Calculations on a neutral Sb-on-Au antisite defect (Sb_Au) in Au₂Sr₂Sb (space group No. 12) (30-atom supercell) with r²SCAN yield a DOS within ~0.4 eV of E_F of 0.362 states/eV per atom.
With LDA, we obtain for the (110) surface of Ti3NbFe2 (space group P4/mmm) (10.4 Å film) a DOS within ~0.2 eV of E_F of 0.846 states/eV per atom.
With r2SCAN+rVV10, we obtain for In₂Ir₂Sr (space group No. 129) a computed E_g of 0.0 eV.
Calculations on the (11-20) IrTiGe surface (space group No. 187) (slab thickness = 4.2 Å) with HSEsol yield a computed E_g of 0.0 eV. As measured, bulk IrTiGe (Pnma) has a band gap of 0 eV (a metal, no gap).
Calculations on a Ti dopant on an In site (Ti_In) in In₂GeSiO₇ (space group No. 8) (1 out of 6) with r²SCAN yield a lattice parameter a of 6.706 angstrom, a lattice parameter b of 8.643 angstrom, a cell parameter along the c axis of 4.800 angstrom, a doped-site bond distance d_avg, averaged over the 6 nearest neighbours of 2.059 angstrom and a volume change per atom of -1.205 %.
With r2SCAN+rVV10, we obtain for GaCuHf₄C₂ (space group No. 187) a DOS within ~0.4 eV of E_F of 0.450 states/eV per atom.
With r²SCAN, we obtain for PbLaCsF₆ (space group No. 150) a formation energy of -3.5 eV atom⁻¹.
With HSE06, we obtain for a Li dopant on an Au site (Li_Au) (site 1 of 2) in AgAu₃ (space group No. 139) (1 out of 24) a DOS within ~0.4 eV of E_F of 0.238 states/eV per atom.